First-principles data

In₂S₃ (indium(III) sulfide) [R-3c, rhombohedral] by r2SCAN+D3(BJ)-ATM -> calculated largest gap near E_F 1.089 eV, calculated gap between the highest occupied and lowest unoccupied levels 1.089 eV [measured: In2S3 (I41/amd): band gap = 2.12 eV (powder, optical characterisation)]
CsRbHOCl [Cm], (010) surface, 8.6 Å film by N12 -> E_vac − E_VBM 3.57 eV
YAgSe₂(001) slab [P2₁2₁2₁, orthorhombic], slab thickness = 6.8 Å by HSE -> E_vac − E_VBM 6.88 eV
In4Al2P2Sb3As [Pm] by PET-OMAD-S (machine-learned potential) -> polycrystalline P-wave velocity 4.117 km s⁻¹, transverse elastic wave velocity in the polycrystal 2.190 km s⁻¹, elastic Debye temperature θ_D 239.2 K
La₄Si₂Sb [I-42d, tetragonal], Bi_{Si} center, substituted fraction x = 1/8 by LDA (remark: doubtful: it includes the strain energy of another functional's geometry) -> ΔE_sub -0.72 eV
Ca₃NbN₃ [Cmcm, orthorhombic], V_{Ca}× center (4-fold site), 28 atoms per supercell by r²SCAN (remark: doubtful: the moment doesn't fit the electron count, so bands are partly filled on this k-mesh) -> M_tot per cell 0.667 Bohr magnetons, maximum site-projected spin moment 0.079 Bohr magnetons
SiSbTe₂S [P1, triclinic] by PBEsol+D3(BJ) (remark: doubtful: it includes the strain energy of another functional's geometry) -> SiSbTe₃–SiSbS₃ mixing energy (R-3 endmembers as reference) 15.88 meV atom⁻¹
SrLaAgIn, (110)-cut slab, ~8 Å thick, outermost In replaced by Zn by GGA-PBEsol -> work function φ 2.87 eV
Ta₂Te₂Se, V_{Te}× center (site 1 of 2) in a sheet, 30 atoms per supercell by HSE -> calculated largest gap near E_F 0.228 eV, calculated gap between the highest occupied and lowest unoccupied levels 0.228 eV
Ir₂ZnGa(110) slab [P4/mmm, tetragonal], slab thickness = 8.5 Å by GGA-PBEsol -> E_surf 2.06 J m-2
Ti₃Te, (111)-cut slab, thickness: approx. 7 Å by HSEsol+SOC -> calculated E_gap 0.00 eV
Ru₃Pt₂NiAl₂ [P4/mmm, tetragonal] by vdW-DF2 -> electronic density of states near the Fermi level (within about 0.4 eV) 0.934 states/eV per atom
Sc₃MnNi₂(110) slab [P4/mmm, tetragonal], slab thickness = 4.4 Å by HSE (remark: doubtful: it includes the strain energy of another functional's geometry) -> E_surf 1.32 J m-2
LaH₂I [R-3m, rhombohedral], atomically thin sheet, 2 layers thick by HSE06+D3 -> out-of-plane distance between the outermost atoms 19.32 angstrom, mean interlayer d-spacing 11.45 angstrom
Cs₂ReFBr₅(100) slab [I4mm, tetragonal], slab thickness = 7.5 Å by r²SCAN (remark: not the ground state) -> conduction band minimum below the vacuum level 4.10 eV
BaHf₄S₈ [R-3m, rhombohedral], O_{S} center (site 2 of 2), substituted fraction x = 1/16 by r²SCAN -> electronic density of states near the Fermi level (within about 0.4 eV) 0.331 states/eV per atom